Task: estimate the PBEsol result for SiC (P3m1) (+2.4% biaxial strain in the (10-10) plane, other dimensions held).
Answer: lowest optical phonon at the zone centre (negative if imaginary) 160.5 cm⁻¹, mean electronic relative permittivity 7.280 and long-wavelength refractive index (mean over directions) 2.698
When unstrained SiC (4H, P63mc) is measured, the refractive index is 2.7 (298 K). When unstrained SiC (F-43m) is measured, the electronic permittivity is 6.52.

Task: estimate the PET-MAD-S 1.6 (machine-learned potential) result for Al2Ga3As4Sb (No. 160) (-0.8% biaxial strain in the (0001) plane).
Answer: energy relative to the unstrained cell 1.380 meV/atom and mean in-plane stress, positive in tension -1.146 GPa